DFT results

We ran PET-OMAD-S (machine-learned potential) on Cd3GeS3Te (space group Amm2, #38) and found that its mean atomic volume is 25.2 Å^3/atom.
When Mo2O8PbSr (space group I-4, #82) is calculated with DFT (PBEsol), the mean atomic volume is 14.6 Å^3/atom.
We ran HSE06 hybrid DFT on HfNbTaTiC4 (space group P-1) (-0.8% biaxial strain in the (100) plane) and found that its mean atomic volume is 11.0 Å^3/atom.
We ran r2SCAN meta-GGA on tetragonal S2Si (space group I-42d, #122) and found that its mean atomic volume is 22.4 Å^3/atom. Measurements on it find a volume of 21.34 Å³/atom (diffraction).
When Ag2ClI (space group P3m1) is calculated with GFN1-xTB (tight binding), the mean atomic volume is 31.9 Å^3/atom.
We ran r2SCAN meta-GGA on Al3As2CuS2 (space group P-4m2, #115) and found that its mean atomic volume is 20.5 Å^3/atom.
When IrLa2NiRu2 (space group C2/m, #12) is calculated with r2SCAN meta-GGA, the mean atomic volume is 18.3 Å^3/atom.
We ran vdW-DF2 on Ge4SSeTe2 (space group C2/m, #12) and found that its mean atomic volume is 28.4 Å^3/atom.
When Co3Ni (space group Pmmn, #59) is calculated with EAM (force field), the mean atomic volume is 11.1 Å^3/atom.
When CoPtPd2Si5 (space group P3m1) (+3% uniaxial strain along [0001]) is calculated with DFT (PBEsol), the mean atomic volume is 15.2 Å^3/atom.
We ran r2SCAN meta-GGA on Cl6Li2RbY (space group R-3, #148) and found that its mean atomic volume is 29.1 Å^3/atom.
When MnNi2 (space group P21/m, #11) is calculated with MEAM (force field), the mean atomic volume is 11.5 Å^3/atom.
When Ga2Ni2Sr (space group I4/mmm, #139) is calculated with DFT (PBEsol), the mean atomic volume is 17.6 Å^3/atom.
When Ba2SrY3Ag3Sn3 (space group Imm2) (+1% biaxial strain in the (100) plane) is calculated with HSE06 hybrid DFT, the mean atomic volume is 30.1 Å^3/atom.
We ran r2SCAN meta-GGA on AgSbS (space group Pnma) and found that its mean atomic volume is 27.1 Å^3/atom.
When Ca5Li3Pt3Sr (space group Cm, #8) (at p = 0.5 GPa) is calculated with r2SCAN meta-GGA, the mean atomic volume is 27.9 Å^3/atom.